Calculated properties

Compound, Space group, Case, Theory, Theoretical lowest direct band-gap energy E_dir [eV], expt.
monoclinic MgZnSiO₄, C2/m, "-3% strain along the [010] axis, no transverse cell relaxation", GLLB-SC, 6.214, -
monoclinic MgZn₃O₄, Pm, -, HSE06@PBE, 3.103, "MgZn3O4 (alloy, P63mc): band gap 3.83 eV (film, optical absorption)"